{"formula": "Ni2SrGe2", "sg": "#139", "xc": "r2SCAN meta-GGA", "remark": "metallic, and in good metals electrons carry most of the heat", "electronic thermal conductivity by Wiedemann Franz at 300 K [W/(m K)]": 19, "bulk over shear modulus": 1.82, "longitudinal sound speed [km/s]": 4.35, "transverse sound speed [km/s]": 2.45, "mean sound speed [km/s]": 2.72, "Debye temperature [K]": 310, "minimum lattice thermal conductivity [W/(m K)]": 0.75, "experiment": "Debye temperature 274 K (ThCr2Si2-type body-centered tetragonal, ceramic, calorimetric, thermal relaxation calorimetry)"}
{"formula": "IrYbSr3O6", "sg": "#167", "xc": "r2SCAN meta-GGA", "volume [Å³ per atom]": 14.2}
{"formula": "RhTlK2Br6", "sg": "#148", "xc": "r2SCAN+rVV10 shifted to the HSE06 gap", "refractive index at long wavelengths": 2.19, "electronic permittivity": 4.81, "refractive index at 589 nm": 2.57, "birefringence at long wavelengths": 0.068, "birefringence at 589 nm": 0.177, "onset of direct absorption at 1 per μm [eV]": 2.33}
{"formula": "Zn2AgPd", "sg": "#225", "xc": "r2SCAN meta-GGA", "states at the Fermi level [per eV per atom]": 0.29}
{"formula": "NiGaB2O6", "sg": "#2", "xc": "r2SCAN+U", "net magnetic moment [μB per atom]": 0.00}
{"formula": "Zn5Pt6Hf", "sg": "#65", "xc": "r2SCAN meta-GGA", "mean Bader charge (Hf) [e]": 1.94, "mean Bader charge (Pt) [e]": -0.82, "mean Bader charge (Zn) [e]": 0.60}
{"formula": "CdAg2SiS4", "sg": "#31", "xc": "r2SCAN + spin-orbit coupling", "r2SCAN gap with the coupling [eV]": 1.51, "experiment": "band gap 2.56 eV (powder, diffuse reflectance)"}
{"formula": "Sr2Ir3ZnSi4", "sg": "P-4m2", "xc": "r2SCAN meta-GGA", "reflectance (450 nm) [%]": 48, "reflectance (550 nm) [%]": 51, "reflectance (633 nm) [%]": 68, "reflectance (650 nm) [%]": 69}
{"formula": "AuAg", "sg": "#59", "xc": "r2SCAN meta-GGA", "states at the Fermi level per eV per atom of its element (Ag 4d)": 0.041, "states at the Fermi level per eV per atom of its element (Au 5d)": 0.076}
{"formula": "Ga2Mn3TiC2", "sg": "#156", "xc": "r2SCAN meta-GGA", "field gradient Vzz (Ti) [×10²¹ V/m²]": 1.99, "field gradient's asymmetry (Ti)": 0.00, "quadrupole coupling size (Ti) [MHz]": 11.9, "highest NQR line (Ti) [MHz]": 2.54}
{"formula": "Ga6Cu6Y", "sg": "#71", "xc": "r2SCAN meta-GGA", "interband ε2 (0.5 eV)": 61, "interband ε2 (0.75 eV)": 38, "interband ε2 (1 eV)": 35, "interband ε2 (1.25 eV)": 33, "interband ε2 (1.5 eV)": 27, "interband ε2 (2 eV)": 25}
{"formula": "C26H28CdN4O8", "sg": "#2", "xc": "r2SCAN + spin-orbit coupling", "r2SCAN gap with the coupling [eV]": 2.94}